crystal & space group & case & theory & remark & result & experiment \\
\hline
TiPtS$_2$Se$_2$ & Pm & I$_{Se}$ center (next to 1 Pt and 2 Ti), 1 in 8 & optB88-vdW & doubtful: it includes the strain energy of another functional's geometry & substitution energy 0.0 eV & - \\
CaRhCoP$_2$ & I$\bar{4}$m2 & neutral Co$_{Rh}$ center, 25-atom cell & r2SCAN+rVV10 & - & N(E) within ~0.4 eV of E$_F$ 0.426 states/eV per atom; degree of spin polarisation around E$_F$ 19.37 %; net spin magnetic moment per cell 6.59 Bohr magnetons; maximum local spin moment 1.113 Bohr magnetons & - \\
(010)-oriented SiGe surface & P2$_1$/m & 7.8 Å film, hydrogen-capped & MS-B86bl & - & ionisation energy 4.6 eV & - \\
(100)-oriented tetragonal CePdAl$_3$ surface & - & 8.5 Å film & r2SCAN & - & calculated energy band gap 0.0 eV & bulk CePdAl3 (alloy, I4mm): band gap = 0 eV (metallic, no gap) \\
Y$_6$NiSb$_2$ & P$\bar{6}$2m & - & LDA & - & N(E) within ~0.4 eV of E$_F$ 1.222 states/eV per atom; maximum local spin moment 0.000 Bohr magnetons & - \\
NaAgZnCdIn2S6 & Pm & - & HSE06 & - & calculated energy band gap 1.6 eV & - \\
LiO$_2$Cl & - & Br$_{Cl}$ center in a sheet, 1 in 8 & PBEsol & doubtful & ionisation energy 5.2 eV & - \\
MgCdZn$_3$Te$_5$ & - & film, in (010) orientation,, about 9 Å thick (on the ordered crystal's own axes), with S for the outermost Te & r2SCAN & - & calculated energy band gap 2.0 eV & - \\
LaZn$_2$GaAl & - & film, in (100) orientation,, about 10 Å thick ({100} on the underlying tetragonal axes), with Pb for the outermost Al & r2SCAN & - & E$_{vac}$ − E$_F$ 3.9 eV & - \\
MoRu$_6$ & - & film, in (001) orientation,, about 12 Å thick ({210} on the underlying cubic axes), with Co for the outermost Ru & N12 & - & E$_{vac}$ − E$_F$ 4.1 eV & - \\
Sc$_2$Zn$_3$O$_6$ & R3m & neutral V$_{Zn}$ center (site 3 of 3), 44-atom cell & HSE06 & - & calculated maximum bandgap in the neighbourhood of the Fermi energy 2.923 eV; calculated electronic gap between occupied and empty levels 0.000 eV; net spin magnetic moment per cell 2 Bohr magnetons; maximum local spin moment 0.462 Bohr magnetons & - \\
MgNb2Ir3 & P4/mmm & - & HSE06 & - & N(E) within ~0.4 eV of E$_F$ 0.605 states/eV per atom & - \\
Zr3NbC2N2 & R-3m & (11-20) surface, 4.8 Å film & vdW-DF & - & N(E) within ~0.2 eV of E$_F$ 0.507 states/eV per atom & - \\
PtCu2Al & C2/m & (010) surface, 5.5 Å film & LDA & doubtful: it includes the strain energy of another functional's geometry & surface formation energy 2.4 J m-2 & - \\
(010)-oriented Y$_2$Al surface & Pnma & 5.1 Å film & PET-OMat-S (machine-learned potential) & - & surface formation energy 0.9 J m-2 & - \\
(010)-oriented RbSb surface & P2$_1$/c & 10.7 Å film & r2SCAN & - & mean NN distance 3.251 angstrom; separation of the film's two opposite outermost atomic planes 9.652 angstrom; closest atom–atom distance 2.746 angstrom & - \\